Computed values

[PBEsol+D3(BJ)] cubic caesium hydride [Fm-3m], lattice parameters set to RbH values: compression modulus = 20 GPa [lab value: unstrained CsH (6-coordinated): bulk modulus 8 GPa]
[optPBE-vdW] WPS5 [C2/c]: computed energy band gap = 0.0 eV
[hybrid DFT (HSE06)] trigonal Mg7Bi2 [P-31m], lattice parameters set to In7Bi2 values (remark: doubtful): N(E) within ~0.2 eV of EF = 0.564 states/eV per atom
[DFT (PBEsol)] orthorhombic TiCo6Si5 [Cmmm], external pressure of 1.5 GPa: N(E) within ~0.4 eV of EF = 0.758 states/eV per atom, maximum site-projected spin moment = 0.000 μ_B
[MACE-MPA-0 (machine-learned potential)] Y3MnAl3Sn2 [P-62m] (remark: without LO-TO splitting): maximum zone-center phonon frequency (no LO-TO splitting) = 278 cm-1
[DFT-LDA] rhombohedral RbK2Cu3P2 [R-3m], uniaxial [11-20] strain of +1.5% (remark: doubtful): conduction-band effective mass = 0.41 m_0
[PET-OMAD-S+D3(BJ) (machine-learned potential)] NaAuCl4 [P21/c]: lowest optical phonon frequency at Γ (imaginary shown as negative) = 30.67 cm-1
[optB86b-vdW] triclinic C42H24N16Se2 [P-1]: N(E) within ~0.4 eV of EF = 0.070 states/eV per atom
[SG4] rhombohedral Rh2Pd3 [R-3m], external pressure of 2 GPa: N(E) within ~0.2 eV of EF = 1.696 states/eV per atom
[SOGGA11] monoclinic Zr2Ti2Ge3 [C2/m] (remark: doubtful: it includes the strain energy of another functional's geometry): ΔEf = -0.6 eV/atom
[PBEsol+SOC] orthorhombic NiAg3O6 [Cmmm], lattice parameters set to NiCu3O6 values: N(E) within ~0.2 eV of EF = 0.666 states/eV per atom
[DFT (PBEsol)] rhombohedral Co3Ni [R-3m]: net magnetization = 1.4 μB per atom
[hybrid DFT (HSE06)] tetragonal LaCoAs [I41md]: N(E) within ~0.2 eV of EF = 0.418 states/eV per atom, Voigt–Reuss–Hill shear modulus = 49.00 GPa, polycrystalline Young's modulus (Hill) = 127.3 GPa, single-crystal elastic constant C11 = 159.6 GPa, single-crystal elastic constant C12 = 79.00 GPa, single-crystal elastic constant C13 = 69.95 GPa
[DFT (r2SCAN)] orthorhombic Nb4Au [Fmmm], +2.4% [001] uniaxial strain, lateral dimensions fixed: mean nearest-neighbour (NN) spacing = 2.794 Å, minimum first-shell coordination distance d_min of Au = 2.794 Å, longest Au bond length in the first coordination shell = 3.440 Å
[DFT (PBEsol)] orthorhombic BaCa3Se4 [Cmmm]: vt (polycrystal) = 2.637 km/s, Debye temperature ΘD from the average sound velocity = 287.4 K
[SCAN+rVV10] orthorhombic MnFe3Co2Ni4 [Pmm2]: N(E) within ~0.2 eV of EF = 0.677 states/eV per atom, spin polarization P close to the Fermi level = -55.12 %, maximum site-projected spin moment = 3.482 μ_B
[r2SCAN+D3(BJ)-ATM] MgGeO3 [Pbca], -0.75% biaxial strain in the (001) plane: computed energy band gap = 3.9 eV [lab value: unstrained MgGeO3 (Pbca): optical gap 5.68 eV (polycrystal, 295 K, diffuse reflectance)]
[TPSS] tetragonal BaSrW2O8 [I-4]: ΔEf = -2.6 eV/atom
[DFT (PBEsol)] CaHfN2 [Imma], C2/m order: atomic volume = 13 Å3/atom
[rev-vdW-DF2] ZrNb3Se8 [R-3m], +2.4% biaxial strain in the (0001) plane, other dimensions held: N(E) within ~0.4 eV of EF = 0.567 states/eV per atom, total energy per atom referenced to zero strain = 10.52 meV per atom, mean biaxial stress (tension positive) = 3.091 GPa
[AM05] tetragonal MgCdS2 [P4/mmm] (remark: doubtful: the gap is so narrow that the bands may be crossed or inverted): computed Eg^dir = 1.374 eV
[optB88-vdW] NiAg5 [Cmmm], on the lattice of PdAg5: N(E) within ~0.2 eV of EF = 0.389 states/eV per atom
[hybrid DFT (HSE06)] ZrTiPd2Si2 [R3m], +0.8% biaxial strain in the (11-20) plane: computed energy band gap = 1.0 eV
[hybrid DFT (HSE06)] tetragonal CaGeAs2 [I-42d], external pressure of 0.5 GPa: computed energy band gap = 1.1 eV
[HSE06+D3] rhombohedral BaPdCl6 [R-3m]: computed energy band gap = 1.9 eV
[HSEsol] tetragonal V2CrIr9 [P4/mmm]: N(E) within ~0.4 eV of EF = 0.469 states/eV per atom, spin polarization P close to the Fermi level = 37.14 %, maximum site-projected spin moment = 2.878 μ_B
[DFT (r2SCAN)] monoclinic MgHg2S3 [Cc]: ΔEf = -0.7 eV/atom
[PET-OMat-S (machine-learned potential)] RhCu3Al3 [R3m]: atomic volume = 14 Å3/atom
[MS1] trigonal barium silicide [P-3m1], (11-20) in-plane biaxial strain of -0.75%: atomic volume = 25 Å3/atom [lab value: unstrained BaSi2 (P-3m1): volume 25.20 Å³/atom (diffraction)]
[PET-OMat-S (machine-learned potential)] Si5Ge6C [P3m1], -1.5% uniaxial strain along [0001]: total energy per atom referenced to zero strain = 2.356 meV per atom, σ (uniaxial, tension positive) = -2.454 GPa
[DFT (r2SCAN)] Mn2Ga5 [P4/mbm], -3% biaxial strain in the (001) plane (remark: doubtful): total energy per atom referenced to zero strain = 21.05 meV per atom
[DFT-LDA] TaIr [Cmcm]: N(E) within ~0.2 eV of EF = 0.609 states/eV per atom, Fermi velocity averaged over the Fermi surface = 3.816 10⁵ m/s